Simulation summary

Ba₄PtS₃ in Pm3̄m, #221; HSE06; theoretical min. direct gap: 2.39 eV
Na₂PbS₂ in P3̄m1, #164; r²SCAN+rVV10; heat of formation: -1.00 eV per atom
scheelite calcium tungstate; HSE06; theoretical min. direct gap: 5.83 eV; density: 6.05 g/cc; decomposition energy ΔEd (compound minus competing phases): -115 meV/atom; vs lab value: density 6.1 g/cm³ (scheelite, synthetic)
KBiOF2 in P4/nmm; r2SCAN; net magnetic moment μ: 0.00 μB per atom
Lu₂PdPt in Fm3̄m, #225; r2SCAN; mean absorption cross section per unit volume of a small sphere in water at wavelengths from 700 to 1350 nm: 5.1 μm² per μm³; mean absorption cross section per unit volume of a small sphere in water at wavelengths from 400 to 700 nm: 37.0 μm² per μm³
CdSiP₂ (cadmium silicon phosphide) in Pca2₁, #29; an optimally tuned hybrid (PBE-based); tuned percentage of short-range HF exchange: 24.0 %; spatial spread of the Wannier orbital on which the hybrid functional is tuned: 2.99 Å²
Ca₂N (dicalcium nitride) in P3̄m1, #164; r²SCAN+rVV10; cell volume per atom: 23.8 Å3/atom; vs lab value: Ca2N (R-3m): volume 24.02 Å³/atom (298 K, diffraction)
SrAcAlO₄ in I4mm, #107; PBEsol, for one domain at 0 K; absolute c-axis piezoelectric strain coefficient d33: 14.2 pC/N
BaTl₂ in Imma, #74; r2SCAN; net magnetic moment μ: 0.00 μB per atom
MgThN₂ in P6₃/mmc, #194; r2SCAN; heat of formation: -1.27 eV per atom
GeC₄ in I4₁/a, #88; r2SCAN; net magnetic moment μ: 0.00 μB per atom
YZnAsO in P4/nmm, #129, carriers: electrons; a calculation of masses (PBEsol's bands fitted to HSE06's, with spin-orbit coupling); smallest HSE06 direct gap between the first and second conduction bands near the band edge: 0.10 eV
chalcopyrite zinc tin arsenide; r²SCAN+rVV10; electron effective mass in the lightest direction: 0.03 m_0; m*e along the heaviest axis: 0.04 m_0; m*_DOS,e: 0.03 m_0; energy of the next band above the CBM at the same k-point, relative to the CBM: 1.05 eV; minimum interband spacing to the next-higher band over near-edge electron states: 0.95 eV; mh* along the lightest direction: 0.36 m_0; vs lab value: hole mass 0.5 m_e (preliminary value)
NaLiO in P4/nmm, #129; HSE06; theoretical min. direct gap: 4.98 eV
CaIn3P3 in P3m1, temperature: 300, carriers: holes, doping: 19; r2SCAN; AMSET-calculated p-type mobility at 300 K along the axis with the second-highest mobility: 65 cm² V⁻¹ s⁻¹; fraction of hole scattering due to polar phonons in the pure crystal at 300 K: 94 %; 1/τ_POP (holes, pure crystal, 300 K): 23.7 per ps; hole mobility at p = 10¹⁹ cm⁻³ and 300 K (AMSET): 211 cm² V⁻¹ s⁻¹; electrical conductivity σ computed with AMSET for 10¹⁹ cm⁻³ hole doping at 300 K: 338 S/cm; hole deformation potential: 3.0 eV
BiBrF2 in Pmmn; vdW-DF-cx; net magnetic moment μ: 0.00 μB per atom
La₂AsO₄(N₃) in P1̄, #2; r²SCAN+rVV10; density: 4.50 g/cc; E_coh: 5.79 eV per atom
TlYSe₂ in R3̄m, #166; r2SCAN; net magnetic moment μ: 0.00 μB per atom
K2Ga2O(BO3)2 in P321; r²SCAN+rVV10; net magnetic moment μ: 0.00 μB per atom
ScNi2Ga in Fm-3m; r2SCAN; solar absorptance of a flat surface: 42 %; −ε1/ε2 at 800 nm: 0.62; reflectance R at λ = 800 nm: 64 %; visible light transmittance of a film 10 nm thick: 30 %
stibiocolumbite (NbSbO₄); HSE06; theoretical min. direct gap: 3.82 eV; vs lab value: band gap 3.12 eV (powder)
NiP₂ (nickel diphosphide) in P2₁/c, #14; r2SCAN; heat of formation: -0.32 eV per atom; vs lab value: NiP2 (C2/c): formation enthalpy -129.3 kJ/mol (298 K, relative to white phosphorus)
Nb₈Pd in Fmmm, #69, wavelength: 633, thickness: 10; r²SCAN+rVV10, for the best-conducting or the mean polarisation; lowest plasmon energy for the most conductive or the average polarisation: 10.92 eV
Ba(N₃)Cl in P2₁/m, #11; r²SCAN, of the electrons alone, at long wavelengths; n_max − n_min: 0.333; optical index n: 1.769
CeSnN in P4/nmm, #129; r2SCAN; cell volume per atom: 22.6 Å3/atom
Cs₄Sn₂Bi₃As in Cm, #8; r2SCAN; cell volume per atom: 48.1 Å3/atom
9R-BaGeO3 in R-3m; DD-r²SCANH with spin-orbit coupling; theoretical bandgap energy: 4.90 eV
Li₂InBr₃ in Cmcm, #63; r²SCAN+rVV10; density: 4.18 g/cc; E_coh: 3.08 eV per atom
CaLuSe₂ in I4₁/amd, #141; r²SCAN, from the optical spectrum; conduction-electron plasma energy: 4.54 eV
AlUO₃ in Pm3̄m, #221; r²SCAN+U; largest local moment: 2.63 μ_B; saturation magnetization: 0.00 T; min(E_non-FM) − EFM: -5 meV per magnetic atom
Ru₃Rh₄P₄ in P6̄m2, #187; r2SCAN (remark: the magnetic order is undecided); largest local moment: 0.42 μ_B; saturation magnetization: 0.00 T; absolute spin polarisation at the Fermi level: 0.0 %; min(E_non-FM) − EFM: -1 meV per magnetic atom
BiCdO₂I in I4mm, #107; HSE06; theoretical min. direct gap: 2.83 eV; vs lab value: BiCdO2I (alloy, I4/mmm): band gap 2.52 eV (nanostructure, optical absorption edge)